Simulation summary

K<sub>2</sub>CdC<sub>2</sub>O<sub>6</sub> (R-3m) | optB86b-vdW | average volume per atom 13.3 Å3/atom
C40 Sn<sub>2</sub>Hf | anisotropic Eliashberg theory in r²SCAN | anisotropic Eliashberg T<sub>c</sub> (r2SCAN) 0.0 K
MnLi<sub>4</sub>GeO<sub>6</sub> (C2) | r²SCAN+U | average volume per atom 8.3 Å3/atom
Ag2CO3 (P21/m) | Boltzmann equation in r²SCAN+rVV10 (remark: relaxed again to an a axis 10% shorter than its try's) | mean ratio of phonon line width to phonon frequency at 300 K (DFT-BTE, r2SCAN) 9.05 %
GaSiAs (Imm2) | r²SCAN+rVV10 | bulk modulus K 80 GPa
1T-niobium ditelluride (P-3m1) | G0W0 from r²SCAN | τ<sub>e</sub> at 2 eV (G₀W₀) 3.3 fs | electron λ<sub>inel</sub> (2 eV, G₀W₀) 0.9 nm | electron λ<sub>inel</sub> (5 eV, G₀W₀) 1.6 nm | G0W0 hole lifetime at 2 eV 6.9 fs | hole λ<sub>inel</sub> (2 eV, G₀W₀) 4.0 nm
CoPt<sub>3</sub>Bi<sub>8</sub> intermetallic (P2/m) | r²SCAN+rVV10 | G 37 GPa | Young's modulus 98 GPa
antifluorite sodium sulphide | r²SCAN+rVV10 | density 1.90 g cm⁻³ | formation energy with respect to competing phases -598 meV per atom | cohesive energy (E<sub>coh</sub>) 3.05 eV/atom; vs experimental value: density = 1.856 g/cm³ (cubic, 287 K), cohesive energy = 2.94 eV per atom (heats of formation)
wurtzite-stannite CZGS (Pmn2<sub>1</sub>) | strained cells' levels (r²SCAN, without spin-orbit coupling) | electron deformation potential 6.3 eV
MgGeTeO<sub>6</sub> (P312) | HSE06 | net magnetization 0.00 μB per atom
strontium scandium sulfide SrSc<sub>2</sub>S<sub>4</sub> (Pnma) | Boltzmann equation in r²SCAN | off-diagonal share of κ<sub>lat</sub> at 300 K with the r2SCAN meta-GGA 8.67 % | κ<sub>L</sub> anisotropy (max/min) at 300 K from the r²SCAN phonon BTE 2.18 | lowest principal lattice thermal conductivity at 300 K from the phonon Boltzmann equation with r2SCAN force constants 2.71 W/(m·K) | r2SCAN average phonon linewidth-to-frequency ratio at 300 K 1.4 % | BTE-calculated mean phonon thermal conductivity κ<sub>ph</sub> at 300 K using the r²SCAN functional 3.79 W/(m·K)
Mg<sub>2</sub>ZnGa<sub>3</sub> intermetallic (Cmcm) | r2SCAN | net magnetization 0.00 μB per atom
Cu3Sn (Cmcm) | r2SCAN | average volume per atom 14.0 Å3/atom; vs experimental value: volume = 14.28 Å³/atom (293 K, diffraction)
beta-NiMn | r2SCAN | formation energy -0.29 eV/atom
Zr6PtBi2 (P-62m) | r2SCAN | density 9.40 g cm⁻³ | formation energy with respect to competing phases -55 meV per atom | cohesive energy (E<sub>coh</sub>) 5.54 eV/atom | DOS at E<sub>F</sub> 0.63 per eV per atom
scandium rhodium silicide ScRhSi<sub>2</sub> (Pnma), (101) surface plane | r2SCAN | vacuum work function 4.46 eV
AgGe<sub>2</sub>Te<sub>3</sub> (Immm) | r²SCAN+rVV10 | density 6.97 g cm⁻³ | formation energy with respect to competing phases 24 meV per atom | cohesive energy (E<sub>coh</sub>) 3.16 eV/atom | DOS at E<sub>F</sub> 0.41 per eV per atom
copper titanium sulfide Cu<sub>3</sub>TiS<sub>4</sub> (P-43m) | r2SCAN | average volume per atom 20.2 Å3/atom
Y2Ni3In5 (Cmc21) | r2SCAN | density 7.81 g cm⁻³ | formation energy with respect to competing phases 35 meV per atom | cohesive energy (E<sub>coh</sub>) 3.86 eV/atom | DOS at E<sub>F</sub> 0.52 per eV per atom
Nb<sub>5</sub>Co intermetallic (Cmmm) | r²SCAN+rVV10 | intermediate-to-maximum principal plasma frequency ratio 0.85 | solar absorptance of a flat surface 32 % | visible light transmittance of a film 10 nm thick 16 % | −Re(ε)/Im(ε) at a wavelength of 633 nm 0.28 | reflectance at 633 nm 65 % | polarization contrast in reflectance at 633 nm 4 points
Y<sub>4</sub>AgHg<sub>3</sub> intermetallic (I4/mmm) | Meep, on r²SCAN+rVV10 | wire grid polarizer contrast ratio at 365 nm 26.6 dB | transmittance of the wire-grid polariser at a wavelength of 365 nm 66 %
TaNi4Al3 (P4/mmm) | r²SCAN+rVV10 | calculated band gap 0.00 eV
zinc beryllium selenide ZnBe<sub>3</sub>Se<sub>4</sub> (I-42m) | r2SCAN | density 4.59 g cm⁻³ | formation energy with respect to competing phases 15 meV per atom | cohesive energy (E<sub>coh</sub>) 3.77 eV/atom
Ta<sub>3</sub>C<sub>2</sub>O (C2/m), (310) surface plane | r2SCAN | vacuum work function 3.24 eV
anti-bixbyite zinc nitride | r2SCAN | r2SCAN-BTE phonon thermal conductivity at 300 K, maximised over all directions 2.90 W/(m·K)
Zr<sub>5</sub>As<sub>2</sub>Te<sub>4</sub> (R-3m) | the Boltzmann equation for a metal (on r²SCAN's electron-phonon coupling, with PBEsol's spin-orbit correction) | electron mean free path λ at 300 K (r2SCAN, with any SOC correction) 4.6 nm | phonon contribution to the electrical resistivity at 300 K 136.09 μΩ-cm | r2SCAN resistivity of a square wire of width 8 nm at 300 K, including any spin-orbit correction 129.5 μΩ-cm | Drude relaxation time at 300 K (r2SCAN, with any spin-orbit correction) 9.7 fs | ratio of worst-direction to best-direction resistivity in r2SCAN, after any SOC correction 7.50 | minimum over directions of the phonon-limited resistivity ρ at 300 K (r2SCAN, with SOC correction if any) 96.78 μΩ-cm
Th<sub>2</sub>Se<sub>3</sub> (thorium sesquiselenide) (Pnma) | r2SCAN | density 8.79 g cm⁻³ | formation energy with respect to competing phases -12 meV per atom | cohesive energy (E<sub>coh</sub>) 5.85 eV/atom | DOS at E<sub>F</sub> 0.47 per eV per atom
inverse perovskite SnSr<sub>3</sub>O | r2SCAN | net magnetization 0.00 μB per atom
scandium zirconium nitride Sc<sub>3</sub>ZrN<sub>3</sub> (I-43m), (100) surface plane | r2SCAN | vacuum work function 2.97 eV
yttrium molybdenum oxide Y<sub>2</sub>Mo<sub>2</sub>O<sub>7</sub> (Fd-3m) | r2SCAN | average volume per atom 12.3 Å3/atom; vs experimental value: volume = 12.17 Å³/atom (diffraction)
lanthanum manganese iridium silicide La<sub>2</sub>Mn<sub>3</sub>IrSi<sub>4</sub> (P-4m2) | r2SCAN | average volume per atom 18.2 Å3/atom
AgAlTeS (I212121) | r2SCAN | formation energy -0.64 eV/atom